UB4 (P4/mbm): calculated and measured properties

Density: calculated: r2SCAN+rVV10 9.31 g/cm³; r²SCAN 9.25 g/cm³; PBE 9.59 g/cm³ | experiment: 9.38 g/cm³ (tetragonal); 9.32 g/cm³ (298 K); 9.3 g/cm³ (tetragonal); 9.4 g/cm³
Shear modulus: calculated: r²SCAN 189 GPa | experiment: 191.6 GPa (polycrystal, resonant ultrasound)
Lattice constant c: calculated: LDA 3.894 Å; rVV10 3.986 Å; PBEsol 3.913 Å; revPBE+D3 3.903 Å; PBE 3.946 Å; revPBE 3.976 Å; vdW-DF3-opt2 3.936 Å; r²SCAN 4.006 Å; HSE06 4.005 Å; optB86b-vdW 3.943 Å; PBE0 4.004 Å; r2SCAN+D4 3.994 Å; RPBE 3.983 Å; vdW-DF2 4.062 Å | experiment: 3.979 Å (UB4 type, X-ray diffraction)